r2SCAN meta-GGA run on FePd6Au (I41/amd) finished: volume = 15 Å³ per atom
r2SCAN meta-GGA run on B2 P2 Si1 (#109) finished: volume = 13 Å³ per atom
r²SCAN+rVV10 run on 1T-GeS2 (#164) finished: volume = 20 Å³ per atom [experiment: GeS2 (I-42d): volume = 22.88 Å³/atom (diffraction)]
DFT (PBEsol) run on C3 Pt1 Ta4 (#194) finished: volume = 12 Å³ per atom
r²SCAN+rVV10 run on Ga2TiS5 (P2/c) finished: volume = 21 Å³ per atom
r2SCAN meta-GGA run on Ca1 F2 (#136) finished: volume = 16 Å³ per atom [experiment: Ca1 F2 (Fm-3m): volume = 13.59 Å³/atom (diffraction)]
r2SCAN meta-GGA run on Cu1 Si1 W1 (#129) finished: volume = 13 Å³ per atom
HSE06 hybrid DFT run on Cs2NiO3 (Cmcm) finished: volume = 23 Å³ per atom
r2SCAN meta-GGA run on Au2RuO5 (P21/c) finished: volume = 12 Å³ per atom
r²SCAN+rVV10 run on La2 O6 Rh1 Y1 (#7) finished: volume = 14 Å³ per atom
r2SCAN meta-GGA run on Ag1 B1 Hf2 O6 (#150) finished: volume = 12 Å³ per atom
r2SCAN meta-GGA run on Ga8 Mn4 Sc1 (#139) finished: volume = 15 Å³ per atom